DFT results

formula  space group  system  functional  remark  result  experiment
fluorite calcium difluoride  -  -0.5% equibiaxial strain in (001)  HSE06@PBE  -  calculated lowest direct bandgap 9.509 eV  unstrained CaF2 (Fm-3m): smallest direct gap 12.1 eV (far-UV reflectance)
SrTiO₃ (strontium titanium oxide)  R3m  -  DFT-PBEsol  -  mean atomic volume 12.0 Å³ per atom  SrTiO3 (Pm-3m): volume 11.91 Å³/atom (diffraction)
GeO₆TiZn₂  R3  -  MACE-MPA-0 (machine-learned potential)  -  ΔHf -2.09 eV per atom  -
Sb₄Se₃Te₃  -  nanosheet  rSCAN  -  ionization energy 5.31 eV  -
L12 TiZn₃  Pm3̄m  +2% strain applied along the [110] axis  DFT (LDA)  -  mean atomic volume 13.9 Å³ per atom  unstrained TiZn3 (Pm-3m): volume 15.20 Å³/atom (diffraction)
AlCo₂O₄ spinel  -  -  DFT-PBEsol  -  mean atomic volume 9.7 Å³ per atom  -
beta-mercury(I) molybdate  P2₁/c  +1.6% strain applied along the [001] axis  r2SCAN+D3(BJ)  -  mean atomic volume 17.7 Å³ per atom  -
SnSe  Cmcm  -0.5% uniaxial strain along [100]  rVV10  doubtful  CBM effective mass 0.22 m₀  -